First-principles data

monoclinic Ga5MgPt4 (Cm) | HSE06 hybrid DFT | volume 16.6 Å3/atom
trigonal Na2Se2Sr (P-3m1), (11-20) biaxial strain, ε = +2% | r2SCAN0 | theoretical minimum vertical band gap 4.204 eV
tetragonal Au2CuIn (I4/mmm) | r2SCAN+SOC (remark: doubtful: it includes the strain energy of another functional's geometry) | E − E(Pmmn) 17.36 meV per atom
Pt3Se (Cmcm) | r2SCAN meta-GGA | volume 17.0 Å3/atom
triclinic C14H16Cu2N8S4 (P-1), 2 GPa | r2SCAN+D3(BJ) | maximum local spin moment 0.509 μ_B
rhombohedral C2Cr3HfN2 (R-3m) | HSE06 hybrid DFT (remark: not the ground state) | theoretical Eg 0.00 eV
orthorhombic Ir7Nb5 (Pmm2), ε_[010] = -1.2%, uniaxial | r2SCAN meta-GGA | longest Ir bond length in the first coordination shell 2.892 Å | average strain perpendicular to the loading direction 0.366 %
RbTlP (C2/m) | PET-MAD-S 1.6 (machine-learned potential) | Hill-averaged shear modulus GH 15.43 GPa | Hill Young's modulus EH 38.43 GPa | Poisson's ratio from the Hill-averaged bulk and shear moduli 0.245 | longitudinal sound velocity vl (polycrystalline) 2.803 km s⁻¹ | shear sound speed (polycrystalline) 1.628 km s⁻¹ | Debye temperature derived from elastic moduli 172.1 K
tetragonal Au9Fe7 (I4/mmm) | SevenNet-0 (machine-learned potential) (remark: not the ground state) | volume 15.7 Å3/atom
tetragonal BiNY2 (P4/nmm), applied [100]–[001] shear of +6.75% | r2SCAN meta-GGA | mean density of states in a window of roughly ±0.2 eV centred on EF 0.059 states/eV per atom | strain energy per atom 7.726 meV per atom | shear stress τ 1.571 GPa
orthorhombic AlGa4InP6 (Pmm2), uniaxial [001] strain of +3%, laterally clamped | HSE06 hybrid DFT | theoretical Eg 2.18 eV
monoclinic AgCd2Cu3S8Si2 (C2) | r2SCAN meta-GGA | electron effective mass 0.21 m_0
orthorhombic NbPt (Pmma) | r2SCAN meta-GGA | volume 16.2 Å3/atom
monoclinic AlIn2Sb3 (Cm) | SevenNet-0 (machine-learned potential) | volume 34.4 Å3/atom
Cu2NiSn (P4/mmm) | LAK (remark: doubtful: it includes the strain energy of another functional's geometry) | enthalpy of formation 0.08 eV/atom [experimental value: Cu2NiSn (alloy, Fm-3m): formation enthalpy = -56.39 kJ/mol (298 K, tin solution drop calorimetry)]
monoclinic AsMoO5 (C2/c), 4 GPa | optB88-vdW | magnetic moment per atom 0.13 Bohr magnetons per atom
monoclinic Co2Ge4Hf3 (C2/m) | DFT (PBEsol) | lowest zone-center optical phonon frequency (negative if imaginary) 54.70 cm-1
tetragonal CaCoCuSi2 (I-4m2) | SevenNet-0 (machine-learned potential) | Hill-averaged shear modulus GH 40.04 GPa | Hill Young's modulus EH 106.7 GPa | single-crystal elastic constant C11 154.5 GPa | single-crystal elastic constant C12 76.45 GPa | single-crystal elastic constant C13 85.74 GPa | single-crystal elastic constant C33 154.6 GPa
hexagonal CoNi6Pt (P-6m2) | r2SCAN+rVV10 | enthalpy of formation 0.01 eV/atom
tetragonal FeGeSc (I4/mmm), AFM, alternating (100) planes | SOGGA11 | mean density of states in a window of roughly ±0.4 eV centred on EF 0.767 states/eV per atom | maximum local spin moment 0.000 μ_B | E − EFM (reference started ferromagnetic) 5.99 meV per Fe atom [experimental value: FeGeSc (hexagonal Fe2P-type, P-62m): ordered moment = 0.53 μB (single crystal, for Fe, 4 K, single-crystal neutron diffraction)]
rhombohedral AlAs7B6 (R3) | DFT (PBEsol) | Hill-averaged shear modulus GH 101.5 GPa | Hill Young's modulus EH 239.7 GPa | single-crystal elastic constant C11 269.4 GPa | single-crystal elastic constant C12 55.84 GPa | single-crystal elastic constant C13 46.54 GPa
orthorhombic NbRe2Te8W (Pmm2) | MS0 | theoretical Eg 0.00 eV
tetragonal PdPt5Ta4 (P4/mmm), ε_[100] = +3%, uniaxial | r2SCAN meta-GGA | mean density of states in a window of roughly ±0.2 eV centred on EF 0.662 states/eV per atom | σ (uniaxial, tension positive) 7.449 GPa
CH7N7O4 (Pc), +0.75% biaxial strain in the (001) plane | r2SCAN+D3(BJ) | volume 9.0 Å3/atom [experimental value: unstrained CH7N7O4 (Pc): volume = 9.59 Å³/atom (293 K, diffraction)]
Ti17O47 (P2/m) | DFT (PBEsol) | enthalpy of formation -1.97 eV/atom
PuRh3 (Pm-3m) | DFT (PBEsol) | mean density of states in a window of roughly ±0.2 eV centred on EF 4.271 states/eV per atom | average vF 1.009 10⁵ m/s
Rb2PbHfSe4 (P1) | PET-MAD-S 1.6 (machine-learned potential) | Hill-averaged shear modulus GH 21.64 GPa | Hill Young's modulus EH 54.39 GPa | highest Γ-point phonon frequency of the simulation cell 208.7 cm-1 | ΔE vs. P2/m order -9.538 meV per atom | Poisson's ratio from the Hill-averaged bulk and shear moduli 0.257 | longitudinal sound velocity vl (polycrystalline) 3.330 km s⁻¹
cubic PdRuSb (F-43m) | HSE06 hybrid DFT | theoretical Eg 0.00 eV
orthorhombic ordered Mg0.2Hg0.8S0.8Se0.2 (Imm2) | PET-MAD-S 1.6 (machine-learned potential) (remark: without LO-TO splitting) | highest-frequency Γ mode without LO–TO splitting 343 cm-1
monoclinic Mo10W (C2/m) | HSE06 hybrid DFT | mean density of states in a window of roughly ±0.4 eV centred on EF 0.451 states/eV per atom
AlCoNiCu (Pmmm) | DFT (PBEsol) (remark: without LO-TO splitting) | highest-frequency Γ mode without LO–TO splitting 355 cm-1
AuGaSe2 (Ibam) | PET-OMat-S+D3(BJ) (machine-learned potential) | enthalpy of formation -0.20 eV/atom